First-principles data

formula & symmetry & system & method & result & lab value \\
\hline
PbAs2Se4 & R-3m & - & r2SCAN+rVV10 & volume per atom 24.5 Å3/atom & - \\
Ba2EuTaO6 & R-3 & - & HSE06 & calculated direct band gap 3.83 eV & - \\
Ba4B2ON4 & Cmce & - & GW (G0W0 from r2SCAN) & calculated direct band gap 4.71 eV; quasiparticle weight at the valence band maximum 0.76; Z_CBM 0.83; calculated E_g^SOC 4.47 eV; calculated spin-orbit-corrected direct band-gap energy 4.71 eV & - \\
ordered Mg0.75Cd0.25Te & P-4m2 & - & r2SCAN + spin-orbit coupling & r2SCAN gap with SOC 2.25 eV & Mg0.75Cd0.25Te (alloy, F-43m): band gap = 2.8 eV (film) \\
Sc2Mn2Zn15 & R-3m & - & r²SCAN & Sc 3d projected DOS at the Fermi level (states/eV per Sc atom) 1.08; Mn 3d projected DOS at the Fermi level (states/eV per Mn atom) 0.68; Zn 3d projected DOS at the Fermi level (states/eV per Zn atom) 0.008 & - \\
ilmenite AgSbO3 & R-3 & - & HSE06 & calculated bandgap 1.82 eV & band gap = 2.5 eV (ilmenite, ceramic, 300 K, spectroscopic ellipsometry) \\
MnSn3 & P-1 & 119Sn Mössbauer spectrum & r²SCAN & average isomer shift relative to CaSnO3 or SnO2 2.50 mm/s & - \\
Ti8Ni3Pd & P4/mmm & - & r²SCAN & optical dielectric constant (real part, 633 nm) -3.7; imaginary part of the dielectric constant at a wavelength of 633 nm 24 & - \\
ordered Sr3BiAs0.5P0.5 & P2_1/c & - & r2SCAN+rVV10 & volume per atom 37.5 Å3/atom & - \\
BaCoZn2Ga & P4/mmm & - & r²SCAN & absorptive part ε_2 of the interband dielectric function averaged from 800 to 2500 nm 13 & - \\
HoCoSi & Pnma & - & r²SCAN & ρλ along the worst axis 29.4 ×10⁻¹⁶ Ω m² & - \\
ThPt2Ge2 & P4/nmm & - & r²SCAN & Th 6d projected DOS at the Fermi level (states/eV per Th atom) 0.35; Th 5f projected DOS at the Fermi level (states/eV per Th atom) 0.22; Pt 5d projected DOS at the Fermi level (states/eV per Pt atom) 0.23; Ge 4s projected DOS at the Fermi level (states/eV per Ge atom) 0.056; Ge 4p projected DOS at the Fermi level (states/eV per Ge atom) 0.22 & - \\